Ca3Ge2As4 (P21/c) was studied in r2SCAN+rVV10, where its cell volume per atom equals 24.3 Å³ per atom. Experiment gives it a volume of 24.41 Å³/atom (diffraction).
the Mg-Zr-Ni compound MgZrNi4 (F-43m) was studied in r2SCAN, where its cell volume per atom equals 13.1 Å³ per atom.
Within HSE06+D3, GaAsS3 (Cmc21) is found to have a cell volume per atom of 18.9 Å³ per atom.
Within r2SCAN+U, Mn3TeO6 (R-3) is found to have a cell volume per atom of 12.2 Å³ per atom. As measured, it has a volume of 12.11 Å³/atom (293 K, diffraction).
RbCu4Se3 (rubidium copper selenide) (P4/mmm) was studied in PBEsol, where its cell volume per atom equals 19.4 Å³ per atom.
Hf2CoAs (hafnium cobalt arsenide) (P21/m) was studied in r2SCAN, where its cell volume per atom equals 17.1 Å³ per atom.
Within r2SCAN+rVV10, Sc3NCl3 (R-3) is found to have a cell volume per atom of 18.7 Å³ per atom.
ordered MgTe0.75S0.25 (Pmm2) was studied in r2SCAN, where its cell volume per atom equals 30.6 Å³ per atom.
LaSnO (lanthanum tin oxide) (P4/nmm) was studied in r2SCAN+rVV10, where its cell volume per atom equals 24.1 Å³ per atom.
CaHfO3 (calcium hafnium oxide) (R3c) was studied in r2SCAN, where its cell volume per atom equals 13.0 Å³ per atom.
the Zr-Pb-Sn compound Zr5Pb3Sn (P63/mcm) was studied in r2SCAN, where its cell volume per atom equals 23.1 Å³ per atom.
Within r2SCAN, Mn3FeRh2As3 (manganese iron rhodium arsenide) (Amm2) is found to have a cell volume per atom of 14.8 Å³ per atom.
ScNb2O6 (scandium niobium oxide) (P21/c) was studied in r2SCAN+rVV10, where its cell volume per atom equals 11.8 Å³ per atom.
Within r2SCAN, Ag3PTe2S2 (Pmn21) is found to have a cell volume per atom of 25.1 Å³ per atom.
Ba8Bi4OF2 (I4/mmm) was studied in r2SCAN+rVV10, where its cell volume per atom equals 34.9 Å³ per atom.
AuSn5As4 (I4/mmm) was studied in r2SCAN+rVV10, where its cell volume per atom equals 23.3 Å³ per atom.
Within r2SCAN, Na3Ca2Cl7 (sodium calcium chloride) (Cmc21) is found to have a cell volume per atom of 25.5 Å³ per atom.
Within r2SCAN+U, mcbirneyite (Cu3V2O8) is found to have a cell volume per atom of 11.9 Å³ per atom. As measured, it has a volume of 11.98 Å³/atom (diffraction).
Within PBEsol, YCrB4 (yttrium chromium boride) (Pbam) is found to have a cell volume per atom of 9.5 Å³ per atom. When YCrB4 (Pbam) is measured, the volume is 9.87 Å³/atom (diffraction).
Within r2SCAN, SrAlO(BO3) (Cccm) is found to have a cell volume per atom of 14.2 Å³ per atom.
Within r2SCAN, AlSiCN (Pmn21) is found to have a cell volume per atom of 10.4 Å³ per atom.
Within r2SCAN+U, Sr2MnHfO6 (strontium manganese hafnium oxide) (I4/m) is found to have a cell volume per atom of 12.3 Å³ per atom.
Within r2SCAN, IrB (iridium boride) (P-6m2) is found to have a cell volume per atom of 10.8 Å³ per atom.
Within r2SCAN+rVV10, Rb2BaBr4 (I-42d) is found to have a cell volume per atom of 35.1 Å³ per atom.